Calculated properties

formula; space group; case; theory; remark; result; experimental value
Aurivillius-phase W2Bi2O9; Pbcn, #60; -; r²SCAN; -; formation energy per atom -1.99 eV atom⁻¹; -
Fe2YLuLi2H12; F-43m, #216; temperature: 300; r²SCAN; -; "largest eigenvalue of κ_lat (r2SCAN, phonon BTE, T = 300 K) 3.19 W/m·K; r2SCAN-BTE orientationally averaged lattice thermal conductivity at room temperature in the isotopically pure limit 3.34 W/m·K; four-phonon scattering fraction for heat-carrying modes at room temperature from the Boltzmann transport equation with r2SCAN 8.0 %; phonon mean free path at 50% cumulative lattice thermal conductivity at room temperature (BTE, r2SCAN) 71.5 nm; aa component of the lattice thermal conductivity tensor at room temperature (BTE with r2SCAN force constants) 3.19 W/m·K; lattice thermal conductivity along the b axis at room temperature (BTE, r2SCAN) 3.19 W/m·K"; -
IrTe3; P2_1/c, #14; -; r2SCAN+rVV10; -; "volumetric mass density 8.54 g/cc; formation energy ΔEcp relative to the most competing phases -11 meV per atom; cohesive energy of the solid 4.06 eV atom⁻¹"; IrTe3 (phase not stated): density = 9.5 g/cm³ (298 K)
K10Sn(PO4)4; P1; -; r2SCAN+rVV10; -; calculated bandgap energy 4.38 eV; -
Cs2TiMo3O12; P321; -; r2SCAN, harmonic; -; "lowest Γ-point optical phonon frequency (r2SCAN, negative if imaginary) 29 1/cm; largest vibrational wavenumber at the Brillouin-zone centre (r2SCAN, LO shift omitted) 979 1/cm; r2SCAN minimum phonon frequency ω_min over cell-doubling modes (< 0 if imaginary) -13 1/cm; largest-magnitude imaginary frequency in the r2SCAN phonon spectrum (shown as negative, 0 if none) -13 1/cm; upper limit of the r2SCAN phonon spectrum 980 1/cm"; -
Ga3InN4; Cm, #8; -; AMSET without the carriers' screening of phonons (r2SCAN's bands fitted to HSE06's, with spin-orbit coupling); -; "ratio of POP to total scattering rate for holes in the pristine crystal at T = 600 K 91 %; ratio of the maximum p-type power factor along the best axis to the worst-axis power factor at the same carrier concentration (AMSET, 600 K) 1.4; (S²σ)_max for hole doping along the highest-PF axis (AMSET, T = 600 K) 12.9 μW/(cm K²); AMSET-predicted p-type electrical conductivity at a carrier density of 10¹⁹ cm⁻³ and T = 600 K 13 S/cm; AMSET carrier mobility at a p-type doping level of 10¹⁹ cm⁻³ and T = 600 K 8 cm² V⁻¹ s⁻¹"; -
AlTaO4; I41md; temperature: 300; Boltzmann equation in r2SCAN; -; "Tr(κL)/3 at room temperature from DFT (r2SCAN) and the Boltzmann transport equation 10.90 W/m·K; minimum over directions of the lattice thermal conductivity κl at room temperature from r2SCAN Boltzmann transport 10.60 W/m·K; anisotropy factor κ_lat(max)/κ_lat(min) at room temperature from the BTE with the r2SCAN meta-GGA 1.04; mean relative spectral width of the phonon modes at room temperature from Boltzmann transport theory at the r²SCAN level 1.90 %; fraction of the phonon thermal conductivity carried by interband tunneling at room temperature (r2SCAN BTE) 4.42 %"; AlTaO4 (C2/m): thermal conductivity = 3.9 W/(m K) (polycrystal, 94.5% dense, 298 K, laser flash with DSC heat capacity)
MoSi2N4; P6_3/mmc, #194; -; r2SCAN+rVV10; -; formation energy per atom -1.16 eV atom⁻¹; -
In4AsP3; P-43m; -; r2SCAN+rVV10; -; formation energy per atom -0.35 eV atom⁻¹; -
AlGa7Sb4As4 (011) surface; Pm, #6; -; r2SCAN+rVV10; -; specific surface energy 0.89 J/m²; -
CuLa3O6; P2/m, #10; -; r2SCAN+U; -; four-phonon contribution to the total scattering rate of heat-carrying phonons at room temperature (BTE, r2SCAN+U) 6.2 %; -
NiTcSc2; Fm-3m, #225; -; r2SCAN+rVV10; -; "elastic shear modulus 63 GPa; Young's modulus 162 GPa"; -
MnCa5Cl12; C2/m, #12; -; r2SCAN+U+rVV10; without scattering by spins; "r2SCAN+U phonon thermal conductivity in the a direction at room temperature from Boltzmann transport theory 3.51 W/m·K; r2SCAN+U phonon thermal conductivity in the b direction at room temperature from the Boltzmann transport equation 3.48 W/m·K; c-axis lattice thermal conductivity at room temperature from the Boltzmann transport equation with r2SCAN+U 0.72 W/m·K; orientation-averaged κph at room temperature with all elements monoisotopic (Boltzmann transport, r2SCAN with a Hubbard U correction) 2.55 W/m·K; r2SCAN+U Boltzmann-transport lattice thermal conductivity κl along the highest-κ direction at room temperature 3.51 W/m·K"; -
Lu3O4F; C2/m, #12; -; r²SCAN; -; formation energy per atom -3.91 eV atom⁻¹; -
Pt2B (10-13) surface; P6_3/mmc, #194; -; r²SCAN; -; specific surface energy 1.28 J/m²; -
Li2C2; Immm, #71; -; r2SCAN+rVV10; -; "elastic shear modulus 31 GPa; Young's modulus 75 GPa"; -
A-type Gd2O3; -; -; HSE; -; calculated bandgap energy 5.58 eV; Gd2O3 (bixbyite, Ia-3): band gap = 5.3 eV
Ge4Te3Se; R3m, #160; temperature: 900, bands: hse06, carriers: electrons, doping: 19; strained cells' stresses (r2SCAN+rVV10); -; longitudinal modulus CL as entered in AMSET 73 GPa; -
VF4; Pmna, #53; -; Boltzmann equation in r2SCAN+U+rVV10; without scattering by spins; "smallest principal value of the lattice thermal conductivity tensor at room temperature from the Boltzmann transport equation with r²SCAN+U 1.31 W/m·K; κL,max/κL,min (300 K, r2SCAN+U+vdW) 5.2; r2SCAN+U BTE lattice thermal conductivity κ_lat at room temperature, averaged over x, y and z 4.28 W/m·K"; -
AgSi2As3; Cmc2_1, #36; -; HSE06+D3; -; calculated bandgap energy 1.38 eV; -
α-NaFeO2-type BiKSe2; -; -; HSE; -; "HSE06 density-of-states hole mass mdh 10.31 m0; hole Fermi surface complexity factor (HSE06) 19.1; HSE06 hole effective mass along the lightest direction 1.01 m0; largest principal hole effective mass (HSE06) 10.74 m0; HSE06 minimum direct VB1–VB2 splitting near the VBM 0.44 eV; assured hole Fermi surface complexity factor (HSE06) 19.1"; -
Sn2Y; Cmcm, #63; spin-orbit: if heavy; the Boltzmann equation for a metal (on r2SCAN's electron-phonon coupling, with PBEsol's spin-orbit correction); -; "phonon contribution to the electrical resistivity at room temperature at the r2SCAN level, with any spin-orbit coupling (SOC) correction included 22.47 μΩ·cm; e-ph-limited resistivity at room temperature, minimised over current direction 16.11 μΩ·cm; maximum-to-minimum directional resistivity ratio 2.08; electron λ_mfp (300 K, r2SCAN, any SOC correction applied) 7.8 nm; Drude relaxation time at room temperature (r2SCAN, with any spin-orbit correction) 9.1 fs; r2SCAN square-wire resistivity ρ (w = 8 nm, T = 300 K, any SOC correction included) 30.4 μΩ·cm"; -
Zn4Pt (010) surface; Cm, #8; -; r²SCAN; -; vacuum work function 4.55 eV; -
hexagonal Y2O2S; -; -; r²SCAN; -; formation energy per atom -3.52 eV atom⁻¹; -